First-principles data

| compound | space group | system | measured | theory | remark | result |
|---|---|---|---|---|---|---|
| high-pressure clinoenstatite (MgO$_{3}$Si) | C2/c | - | - | r²SCAN | - | magnetic moment 0.0 μB/atom |
| MnO$_{5}$V$_{2}$ | Cc | - | - | r2SCAN+U | the magnetic order is undecided | magnetic moment 0.9 μB/atom |
| In$_{2}$La$_{2}$Rh$_{15}$ | R$\bar{3}$m | - | - | r²SCAN | - | magnetic moment 0.0 μB/atom |
| Hg$_{2}$IO | C2/c | - | - | r²SCAN | - | calculated band gap 1.1 eV |
| IIrTe$_{2}$ | Pca2$_{1}$ | - | - | r2SCAN+rVV10 | - | volume 27 Å³/atom |
| double perovskite BiCs$_{2}$F$_{6}$Na | - | - | - | r²SCAN | - | bulk modulus 37 GPa |
| AsLiZn | P6$_{3}$mc | - | AsLiZn (F-43m): band gap = 1.51 eV (300 K, optical absorption edge) | r2SCAN+rVV10 | - | calculated band gap 1.1 eV |
| chalcopyrite AgSe$_{2}$Tl | - | - | - | PBE0 | - | magnetic moment 0.0 μB/atom |
| As$_{2}$NaRu$_{2}$ | I4/mmm | spin polarization neglected | - | r²SCAN | - | formation energy -0.4 eV/atom |
| Ac$_{2}$GeI$_{2}$ | R$\bar{3}$m | - | - | r2SCAN+D4 | - | formation energy -1.4 eV/atom |
| PdBi2 | Pa-3 | compare: structure | - | LDA against the same structure | - | energy in LDA above the lower structure in its try's report 49 meV per atom |
| CaGeMg | Pnma | - | - | HSE | - | calculated least direct gap 0.39 eV |
| Hf3Al3C5 | P63/mmc | - | - | r²SCAN | - | density 8.60 g/cm³; energy above competing phases -4 meV/atom; cohesive energy 6.89 eV/atom; states at Fermi level 0.07 per eV per atom |
| TaW4IrB2 | I4/mcm | - | - | GGA-PBE | - | magnetic moment 0.0 μB/atom |
| Ta2WC | P-3m1 | - | - | GGA-PBE | - | magnetic moment 0.0 μB/atom |
| BeBr$_{4}$Tl | P$\bar{3}$ | - | - | r2SCAN+rVV10 | - | formation energy -0.9 eV/atom |
| tetragonal spinel Cu$_{2}$GeO$_{4}$ | - | - | - | r²SCAN | - | density 5.79 g/cm³; energy above competing phases 42 meV/atom; cohesive energy 4.47 eV/atom |
| Mg6PtO8 | Fm-3m | - | - | HSE | - | calculated least direct gap 4.42 eV |
| O$_{4}$TaTl | Pnc2 | - | - | HSE | - | calculated band gap 3.3 eV |
| BiLi$_{2}$Pt | F$\bar{4}$3m | - | - | r²SCAN | - | density 10.09 g/cm³; cohesive energy 3.34 eV/atom; states at Fermi level 0.30 per eV per atom |
| NiPZr$_{2}$ | P2$_{1}$/m | - | - | r²SCAN | - | density 6.77 g/cm³; energy above competing phases -34 meV/atom; cohesive energy 5.94 eV/atom; states at Fermi level 0.59 per eV per atom |
| Rb3SeS2 | P31m | - | - | r2SCAN+rVV10 | - | density 3.14 g/cm³; energy above competing phases 10 meV/atom; cohesive energy 2.99 eV/atom |
| F$_{4}$Mn | C2 | - | - | r2SCAN+U | the magnetic order is undecided | largest atomic moment 2.38 μB; magnetisation 0.62 T; lead of parallel spins over the best other order 0.0 meV per magnetic atom |
| NaMoF4 | P21/c | - | - | r²SCAN | - | largest altermagnetic splitting 0.06 eV; mean altermagnetic splitting 0.016 eV; lead of the best altermagnetic order over the best other 0.0 meV per magnetic atom |
| LaNi$_{13}$ | Fm$\bar{3}$c | - | - | r2SCAN+rVV10 | - | volume 12 Å³/atom |
| KMn2F7 | C2/c | - | - | r2SCAN+U | - | calculated band gap 1.1 eV |
| Co$_{2}$HfSi | P6$_{3}$/mmc | - | - | r2SCAN+rVV10 | - | density 10.12 g/cm³; energy above competing phases 141 meV/atom; cohesive energy 5.89 eV/atom; states at Fermi level 0.71 per eV per atom |
| I$_{3}$MnPZn$_{2}$ | Pmm2 | - | - | r²SCAN | - | density 4.60 g/cm³; energy above competing phases 64 meV/atom; cohesive energy 2.46 eV/atom |
| O$_{3}$PbSn | R3m | - | O3PbSn (Fd-3m): band gap = 2.8 eV (powder, UV-vis diffuse reflectance) | r2SCANh | - | calculated band gap 2.8 eV |
| Cl$_{4}$CrK$_{2}$ | Cmce | - | Cl4CrK2 (phase not stated): formation enthalpy = -303.6 kcal/mol | GGA-PBE | - | formation energy -1.6 eV/atom |
| AuCs$_{2}$F$_{6}$Rb | I4/mmm | - | - | r2SCAN+rVV10 | - | density 5.14 g/cm³; energy above competing phases 35 meV/atom; cohesive energy 3.48 eV/atom |
| Ag$_{2}$GdMg | Fm$\bar{3}$m | - | - | a learned potential, quasi-harmonic to first order, on a structure that the potential relaxed and DFT didn't | - | thermal expansion along c at 300 K by a learned potential 15.1 10⁻⁶/K |